At the r²SCAN level, Co2Fe5Ni (R3m, #160) shows a D(E) averaged from about 0.2 eV below to about 0.2 eV above E_F of 0.681 states/eV per atom, a spin polarization near the Fermi level of -59.74 % and a maximum site-projected spin moment of 3.005 μ_B.
According to GGA-PBEsol, CuMgRuTa (F-43m, #216) (remark: without LO-TO splitting) has a highest-frequency Γ mode without LO–TO splitting of 315 cm⁻¹.
At the DFT-LDA level, Ag2BaCaF2Te2 (P4mm, #99) shows an atomic volume of 21.2 Å3/atom.
At the AM05 level, B4Fe4La2Rh (Fmmm, #69) shows a net magnetic moment μ of 0.23 μB per atom.
At the r²SCAN level, LiLa2RuO6 (C2/m) shows a harmonic mean of the directional hole effective masses of 2.123 m_0 and a maximum site-projected spin moment of 2.026 μ_B. Experimentally, LiLa2RuO6 (P21/c) has an ordered moment of 2.2 μB (powder, for Ru, neutron diffraction).
According to TASK, Hf4N4O6TiZr (Cm, #8) (pressure: 2 GPa) has a calculated minimum direct band gap of 3.137 eV.
According to r²SCAN, Ca2AlGaN2 (Ima2) has a theoretical density of 3.547 g cm⁻³, an average nearest-neighbor distance of 2.027 angstrom, a lattice constant a of 7.104 angstrom, a unit cell dimension b of 7.119 angstrom and a lattice parameter c of 15.17 angstrom.
According to r²SCAN, MoNb8 (I4/mmm, #139) has an incompressibility of 184 GPa.
According to PET-OMat-S (machine-learned potential), NiTe5 (Cmmm, #65) has a formation energy of -0.03 eV atom⁻¹.
At the GGA-PBEsol level, SSeTeZn3 (Imm2, #44) shows a harmonic mean of the directional hole effective masses of 0.231 m_0.
According to r²SCAN, CoRh5 (P4/mmm, #123) (-3% [001] uniaxial strain, lateral dimensions fixed) has a net magnetic moment μ of 0.00 μB per atom.
According to PET-OMat-S+D3(BJ) (machine-learned potential), C5H9NO3S (P1, #1) (pressure: 3 GPa) has a frequency of the lowest Γ-point optical mode (negative values denote imaginary frequencies) of 84.19 cm⁻¹.